Computed values

## fcc Cu, (311) slab, thickness t = 4.3 Å
DFT-PBE results
work function: 4.00 eV
measured: work function 4.42 eV ((311) face)